Calculated properties

- YSBr in Pmmn: an estimate of Ce³⁺'s light (PBEsol ΔSCF and a learned potential's force constants) predicted Stokes shift ΔS of the Ce³⁺ activator 0.37 eV, estimated bandwidth of each component of the Ce³⁺ emission doublet at 300 K 236 meV
- RuVSb in I4mm: r2SCAN+rVV10 ΔH_f -0.10 eV per atom
- AuCa(211) surface in Pm-3m: DFT (PBE) electron work function 2.85 eV
- NiPdBi2 in Pmma: DFT (r2SCAN) ΔH_f -0.13 eV per atom
- calcium hydroxide (Ca(OH)2) in Pnma: hybrid DFT (HSE06) calculated minimum direct band gap 6.41 eV
- ThPBr in R-3m: r2SCAN+D4 ΔH_f -1.62 eV per atom
- inverse perovskite lithium barium hydride, element: H, temperature: 600, vacancies: 2: PET-MAD, by classical dynamics activation energy for H diffusion with 2% H vacancies from MD with a universal potential 0.44 eV
- double perovskite UZnBa2O6: r2SCAN+rVV10 ΔH_f -3.08 eV per atom
- tristrontium silicate (Sr3SiO5) in P4/ncc: DFT (r2SCAN) density 4.72 g cm⁻³, energy relative to competing phases 6 meV atom⁻¹, E_coh 5.91 eV per atom
- B1 titanium carbide(100) surface: DFT (PBE) non-dissociative adsorption energy of H2 calculated with the PBE functional -0.07 eV, PBE final-state energy E_FS for H2 dissociation into adjacent fragments 0.69 eV
- AgPdSrBa in Pmmn: DFT (r2SCAN) magnetic moment per atom 0.00 μ_B/atom
- 4H-SiC grown at T = 2200 °C with anion share 0.7 and doped with Al to 10^20.7 cm^-3: VASP (PBEsol with hybrid band edges) log10 of the p-type carrier density in 1/cm³ 18.22, acceptor transition level relative to the VBM 0.354 eV, dopant supersaturation 0.305 eV
- Ir2Lu5 in C2/c: DFT (r2SCAN) calculated E_g 0.00 eV
- BiSrO2Cl in Cmcm: r2SCAN+rVV10 vertical energy spacing from the valence band edge to the next band below 0.43 eV, minimum energy separation to the next conduction band for states near the CBM 0.55 eV, minimum VB1–VB2 splitting over states near the VBM 0.34 eV
- Ga2RuLi in Fm-3m: r2SCAN+rVV10 mean atomic volume 13.4 Å³ per atom; vs lab value: volume = 14.03 Å³/atom (diffraction)
- Sb in Cu at 355 °C: our DFT code (LDA) vacancy–solute binding energy 0.597 eV, solute–vacancy exchange barrier 0.490 eV, activation energy for solute diffusion 1.66 eV, decimal logarithm of the solute diffusion coefficient in square centimetres per second -15.37
- AlGeS in R-3m: r2SCAN+D4 ΔH_f -0.66 eV per atom
- Sn4Sr3Se7 in C2: r2SCAN+rVV10 magnetic moment per atom 0.00 μ_B/atom
- BaNa4O3 in P-6m2: DFT (PBEsol) mean atomic volume 15.8 Å³ per atom
- LaTh3N5 in Cm: DFT (r2SCAN) ΔH_f -1.72 eV per atom
- magnesium tetrafluoroborate (Mg(BF4)2) in R-3: DFT (r2SCAN) ΔH_f -3.28 eV per atom
- NaVO4H2 in Fdd2: DD-r2SCANH calculated E_g 7.35 eV
- Nb2Cs2B2O9 in Cm: DFT (r2SCAN) density 4.23 g cm⁻³, energy relative to competing phases 26 meV atom⁻¹, E_coh 6.17 eV per atom
- Tl-doped Ag (dilute limit, +0.9 GPa, 500 °C): VASP (PBE) (remark: positive pressure is hydrostatic tension) vacancy–solute binding energy 0.166 eV, hopping attempt frequency 1.16 THz, decimal logarithm of the solute diffusion coefficient in square centimetres per second -9.700
- Ba2H2Te in P-3m1: hybrid DFT (HSE06) calculated minimum direct band gap 2.90 eV
- sodium hexachlorostannate (Na2SnCl6) in R3: r2SCAN+rVV10, averaged at 300 K average effective mass of holes 14.87 m_e
- gallium ejected from its lattice site in GaP under an applied strain of −1%: VASP (LDA) displacement energy E_d 9.86 eV, recombination barrier 0.426 eV, pair relaxation volume -4.06 Å3
- Hg3S2F2 in I213: r2SCAN+rVV10 ΔH_f -0.92 eV per atom
- YF3 in P63/mmc: DFT (r2SCAN) density 5.25 g cm⁻³, energy relative to competing phases 67 meV atom⁻¹, E_coh 6.11 eV per atom; vs lab value: YF3 (Pnma): density = 5.069 g/cm³, cohesive energy = 6.14 eV per atom (heats of formation)
- half-Heusler ZrPdPb in F-43m: hybrid DFT (HSE06) calculated E_g 0.53 eV
- HoAl3 in Pm-3m: DFT (r2SCAN) mean atomic volume 18.8 Å³ per atom; vs lab value: HoAl3 (R-3m): volume = 18.98 Å³/atom (diffraction)
- tungsten (W) in Im-3m: DFT (PBE) density 18.92 g cm⁻³, energy relative to competing phases -1 meV atom⁻¹, E_coh 8.40 eV per atom, electronic DOS g(E_F) 0.43 per eV per atom; vs lab value: density = 19.25 g/cm³ (bcc, 293 K, X-ray diffraction), cohesive energy = 8.67 eV per atom (298 K)